First-principles data

Calculations on As_{Ge} in tetragonal Au6GeMg (P4/mmm) (sublattice concentration 1/4) with r2SCAN+SOC yield a density of states within about 0.4 eV of the Fermi level of 0.333 states/eV per atom.

With DFT (LDA), we obtain for neutral V_{Ge} (site 3 of 3) in tetragonal Ca2Cu3Ge4Zn (P-4m2) (30-site supercell) a density of states within about 0.4 eV of the Fermi level of 0.395 states/eV per atom.

Calculations on the orthorhombic BiCoO3(100) surface (Pnma) (10.9 Å thick film) with HSE12+SOC (remark: doubtful: it includes the strain energy of another functional's geometry) yield a surface energy of 1.0 J/m2.

With hybrid DFT (HSE06), we obtain for rock-salt CTh (Fm-3m) (remark: doubtful: it includes the strain energy of another functional's geometry) a formation energy of -0.4 eV/atom. In the lab, CTh (Fm-3m) shows a formation enthalpy of -123.8 kJ/mol, or -0.6418 eV/atom (298 K, standard enthalpy of formation).

Calculations on orthorhombic GaS4Se2Ta4Te2 (Imm2) with DFT (LDA) yield a density of states within about 0.4 eV of the Fermi level of 0.351 states/eV per atom.

With AM05, we obtain for neutral Pb_{i} in trigonal Ba3O9PbTi2 (P-3m1) (vs. pure elements, 30 atoms/cell) (remark: doubtful: it includes the strain energy of another functional's geometry) a formation energy of 5.4 eV.

Calculations on Zn_{Au} (next to 6 Ag and 6 Au) in trigonal Ag2Au7 (P-31m) (sublattice concentration 1/21) with hybrid DFT (HSE06) (remark: doubtful) yield a density of states within about 0.4 eV of the Fermi level of 0.253 states/eV per atom.

Calculations on a neutral Pd-on-Rh antisite in LaRhPd2Al4 (R-3m) (32-atom cell) with hybrid DFT (HSE06) yield a density of states within about 0.4 eV of the Fermi level of 0.388 states/eV per atom.

Calculations on rhombohedral CaNi2O6Ru (R3) with DFT (r2SCAN) yield a lattice constant a of 5.163 Å and a lattice constant c of 13.97 Å.

Calculations on the (110) surface of RhCo (I41/amd) (5.1 Å film) with DFT (r2SCAN) (remark: doubtful) yield a spin polarisation near the Fermi level of -63.11 %.

Calculations on V substituting for Zr in ZrTiSe4 (P2/m) (1 in 4) with rVV10 yield a density of states within about 0.4 eV of the Fermi level of 0.360 states/eV per atom, a spin polarisation near the Fermi level of 35.75 %, a net spin moment of the cell of 1.401 μB and a largest spin moment on one atom of 1.274 μB.

Calculations on monoclinic Ga3In2P5 (C2) with DFT (LDA) (remark: doubtful: it includes the strain energy of another functional's geometry) yield a formation energy of -0.3 eV/atom.

With TM, we obtain for neutral V_{Te} (site 1 of 3) in triclinic Hg6SSe2Te3 (P1) (vs. pure elements, 36 atoms/cell) (remark: doubtful: it includes the strain energy of another functional's geometry) a formation energy of 1.0 eV.

Calculations on the (110) surface of ScV2 (I4/mmm) (11.2 Å film) with DFT (r2SCAN) yield a mean distance to the nearest neighbour of 2.535 Å, a distance between the film's outermost nuclei of 9.461 Å and a shortest distance between two atoms of 2.328 Å.

With DFT-PBEsol, we obtain for Mn_{Ca} in cubic CaF2 (Fm-3m) (sublattice concentration 1/8) a net spin moment of the cell of 5 μB and a largest spin moment on one atom of 4.512 μB.

With DFT (r2SCAN), we obtain for Ni_{Ta} in WC-type NTa (sublattice concentration 1/18) a substitution energy of 3.7 eV.